Calculated properties

tetragonal In₂Al₂NSb₃ (P-4m2, #115); PBEsol; cell volume per atom: 26.2 A^3/atom
PtNiCuAl3 (P4mm); HSE06; cell volume per atom: 13.2 A^3/atom
hexagonal NbAgRu (P6₃/mmc, #194); r2SCAN-L; cell volume per atom: 16.4 A^3/atom
orthorhombic FePt (Fddd, #70); BEEF-vdW; cell volume per atom: 14.3 A^3/atom; vs experiment: FePt (P4/mmm): volume = 13.70 Å³/atom (diffraction)
Zn3InAlSe6 (R3); optB88-vdW; cell volume per atom: 25.6 A^3/atom
TiTaNbIr (F-43m), -0.5% biaxial strain in the (001) plane; PBEsol; cell volume per atom: 15.7 A^3/atom
tetragonal BaPtSnGe₂ (I4mm, #107); MACE-MPA-0 (machine-learned potential); cell volume per atom: 24.1 A^3/atom
rhombohedral Ga₂AlBP₄ (R3m, #160), (11-20) plane strained biaxially by -0.75%; GFN1-xTB (tight binding); cell volume per atom: 19.5 A^3/atom
orthorhombic Sc₂HfSe₄ (Cmmm, #65); PBEsol; cell volume per atom: 21.5 A^3/atom
cubic MgMoRuIr (F-43m, #216); LDA; cell volume per atom: 14.3 A^3/atom
TiAgB (Cmcm), -2.4% biaxial strain in the (100) plane; r2SCAN; cell volume per atom: 12.3 A^3/atom
tetragonal Cu₄S₃O (I-42m, #121), external pressure of 2.5 GPa; PBEsol; cell volume per atom: 15.0 A^3/atom
MnWB4 (Immm); HSE06 (remark: doubtful); cell volume per atom: 8.7 A^3/atom
monoclinic InAl₃Sb₂As₂ (Cm, #8); HSE06; cell volume per atom: 27.3 A^3/atom
cubic Mg₃Y (Pm-3m, #221); r2SCAN; cell volume per atom: 25.4 A^3/atom
cubic HgTe (F-43m, #216), (001) plane strained biaxially by -1.5%; Stillinger-Weber (force field); cell volume per atom: 33.3 A^3/atom; vs experiment: unstrained HgTe (F-43m): volume = 34.01 Å³/atom (diffraction)
tetragonal ScPtRh₂ (P4/mmm, #123), external pressure of 10 GPa; HSE06; cell volume per atom: 14.3 A^3/atom
trigonal GaAl₃P₃Sb (P3m1, #156); GFN1-xTB (tight binding); cell volume per atom: 22.5 A^3/atom
tetragonal MgPt₂In (I4/mmm, #139); LDA; cell volume per atom: 15.9 A^3/atom
monoclinic Mg₃ZnSi₂O₈ (Cm, #8); HSE06; cell volume per atom: 8.7 A^3/atom
orthorhombic SrCu₃Ag₂ (Imm2, #44); HSE06; cell volume per atom: 18.8 A^3/atom
triclinic K₃ZnF₆ (P-1, #2); SOGGA; cell volume per atom: 16.4 A^3/atom
orthorhombic Zn₂AlNO₂ (Cmc2₁, #36); r2SCAN; cell volume per atom: 11.3 A^3/atom
orthorhombic HgSnSe (Cmme, #67), (001) plane strained biaxially by -1%; r2SCAN+rVV10; cell volume per atom: 26.0 A^3/atom